Simulation summary

crystal  symmetry  theory  remark  net magnetic moment [μB/atom]  experiment
full-Heusler MnCo2Ge  -  HSEsol  -  1.3  saturation moment per atom 1.278 μB (saturation magnetisation)
nickel(II) tungstate  P2/c  vdW-DF2  in its own antiferromagnetic order  0.0  -
wolframite-type iron(II) tungstate  -  revPBE  in its own antiferromagnetic order  0.0  -
dhcp lanthanum  -  MS2  -  0.0  -
CrCl3  C2/m  vdW-DF2  -  0.8  CrCl3 (rhombohedral low-temperature phase, R-3): saturation moment per atom 0.75 μB (in a saturating field, 2 K, magnetization)
Cr2O3  R-3c  revPBE+D3  in its own antiferromagnetic order  0.0  -
green phase CuHo2BaO5  -  HSE06+D3  in its own antiferromagnetic order; 4f moments left out  0.0  -
half-Heusler TiCoSb  F-43m  PBEsol  -  0.0  -
Th3P4-type La3Se4  -  rev-vdW-DF2  -  0.0  -
Heusler GaMnRu2  Fm-3m  AM05  in its own antiferromagnetic order  0.0  -
chromium germanium carbide MAX phase  -  revPBE  in its own antiferromagnetic order  0.0  -
full-Heusler InMnCu2  -  PBE  -  0.9  saturation moment per atom 1 μB (moment per Mn)